At the HSE06@PBE level, SrHfSi3O9 [P-6c2] (on the lattice of BaHfSi3O9) shows a calculated band gap of 6.29 eV.
According to HSE06@PBE, Na$_{2}$NbNO$_{6}$ [R32] (at 7.5 GPa) has a calculated band gap of 3.06 eV.
At the revPBE+D3(BJ) level, hexagonal gallium(II) sulfide shows a calculated band gap of 1.61 eV. In experiments on it, the band gap is 2.5 eV.
According to GGA-PBE, a sheet of TaInPCl has a calculated band gap of 0.00 eV.
According to GGA-PBE, SiWSe$_{5}$ [I4mm] has a calculated band gap of 0.00 eV.
At the GW (G₀W₀@PBE) level, InGa$_{3}$Se$_{4}$ [P3m1] shows a calculated band gap of 1.48 eV.
According to GGA-PBEsol, Pb3HfNb2O9 [Cmmm] (-0.5% biaxial strain in the (001) plane) has a calculated band gap of 0.00 eV.
At the r²SCAN+rVV10 level, CsCNS [Pnma] (+2.4% shear strain between [010] and [001]) shows a calculated band gap of 4.57 eV.
At the r²SCAN+D4 level, cubic lanthanum aluminate shows a calculated band gap of 4.03 eV. Experiment gives LaAlO3 (R-3c) a band gap of 5.6 eV (single crystal, optical measurement).
According to HSE, La3NbO7 [Cmcm] (+2% biaxial strain in the (001) plane) has a calculated band gap of 4.29 eV. In experiments on unstrained La3NbO7 (phase not stated), the band gap is 3.9 eV (powder).
At the PBE+D3(BJ) level, HfZrTi$_{2}$S$_{8}$ [P3m1] (+1.5% biaxial strain in the (0001) plane) (remark: doubtful: the gap is so narrow that the bands may be crossed or inverted) shows a calculated band gap of 0.08 eV.
According to GGA-PBEsol, Ga$_{2}$PAs [P3m1] has a calculated band gap of 0.82 eV. Experimentally, Ga2PAs (alloy, F-43m) has a band gap of 2.0 eV (300 K).